formula  symmetry  system  theory  volume [Å³ per atom]  measured
hcp Lu  -  -  PBEsol  27.9  volume 29.50 Å³/atom (diffraction)
Nb2TiN3  I4/mmm  -  PBE  10.4  -
SnOsMn  P6_3/mmc  -  SevenNet-0 (machine-learned potential)  16.8  -
PbAg2PBr  Cmmm  -  PET-OMAD-S (machine-learned potential)  24.0  -
AlGa5P6  P3m1  -  GFN1-xTB (tight binding)  22.3  -
Hg2SeTe  P3m1  -  PBE  33.9  -
Ni2FeTi2Zr  P2_1/m  -  PBEsol  14.0  -
tausonite (TiSrO3)  -  +1% strain applied along the [001] axis  PET-OMAD-S (machine-learned potential)  11.8  unstrained TiSrO3 (Pm-3m): volume 11.85 Å³/atom (diffraction)